Simulation summary

Crystal, Space group, observed, Method, Remark, Highest zone-center phonon frequency [cm⁻¹]
cubic TiSrO3, "Pm-3m, cubic", "highest zone-centre phonon = 546.1 cm⁻¹ (cubic perovskite, single crystal, 300 K, FTIR reflectivity)", DFT (LDA), without LO-TO splitting, 559
AlGaCu, "Pmmm, orthorhombic", -, DFT (LDA), without LO-TO splitting, 339
Nb3CO2, "P-3m1, trigonal", -, MACE-MPA-0 (machine-learned potential), without LO-TO splitting, 498
beta-Sn3N4, -, -, PET-OMAD-S (machine-learned potential), without LO-TO splitting, 755